| compound | symmetry | system | experiment | functional | remark | result |
|---|---|---|---|---|---|---|
| GaAl5As3Sb3 | Pmm2 | Te substituting for Sb (site 3 of 3), 1 in 6 | - | DFT-HSE06 | - | computed maximum gap around the Fermi energy 1.450 eV; computed ε(lowest unoccupied) − ε(highest occupied) 0.000 eV |
| MgCu2Zn4 | R-3m | (0001) surface, 12.4 Å film | - | BEEF-vdW | doubtful: it includes the strain energy of another functional's geometry | specific surface energy 0.9 J/m^2 |
| InGaAsSb | Cm, monoclinic | (010)-oriented surface, 10.8 Å thick | - | r2SCAN+D3(BJ)-ATM | - | computed Eg 0.9 eV |
| Cu2SiTe3 | Cc | (010) surface, 12.5 Å film | - | DFT-HSE06 | doubtful: it includes the strain energy of another functional's geometry | specific surface energy 0.5 J/m^2 |
| Rb2HgGeSe4 | I-4 | - | - | DFT (LDA) | - | average electron effective mass 0.26 m₀ |
| Ni2H | P-3m1, trigonal | neutral v_H center, Ni-rich limit, 27-atom supercell | - | DFT-PBEsol | - | defect formation energy 0.2 eV |
| AlB2-type magnesium diboride | - | Zr_Mg center, sublattice concentration 1/24 | - | DFT-HSE06 | - | ΔE_sub -2.6 eV |
| MoTlOCl4 | C2, monoclinic | two-dimensional crystal, layer number N = 1 | - | DFT-HSE06 | - | magnetic moment 0.1 μ_B/atom |
| WTiO4 | I41md | (110) surface, 7.1 Å film | - | PET-OMAD-S (machine-learned potential) | - | specific surface energy 1.1 J/m^2 |
| low-cristobalite beryllium fluoride | - | neutral F_i center, Be-rich limit, 48-atom supercell | - | BEEF-vdW | doubtful: it includes the strain energy of another functional's geometry | defect formation energy 6.3 eV |
| Cd3Hg2Se2S3 | Imm2 | - | - | Stillinger-Weber (force field) | - | speed of sound (shear waves, polycrystal) 2.184 km s⁻¹; Debye temperature ΘD from the average sound velocity 244.4 K |
| HfPtSe3Te | Cm, monoclinic | two-dimensional crystal, 2 monolayers | - | HISS | doubtful | conduction band minimum below the vacuum level 4.5 eV |
| NiFe | P2/m | - | NiFe (P4/mmm): volume = 11.49 Å³/atom (diffraction) | DFT-r2SCAN | - | cell volume per atom 11 Å3/atom |
| strontium tungstate | P2/c, monoclinic | (010)-oriented surface, 17.3 Å thick | - | DFT-HSE06 | - | conduction band minimum below the vacuum level 3.0 eV |
| TaRh | P2/m | (001) surface, 11.3 Å film | - | TM | - | WF 4.5 eV |
| Ga5PAs3Sb | R3m, rhombohedral | (11-20)-oriented surface, 4.0 Å thick | - | DFT-PBEsol | - | conduction band minimum below the vacuum level 3.8 eV |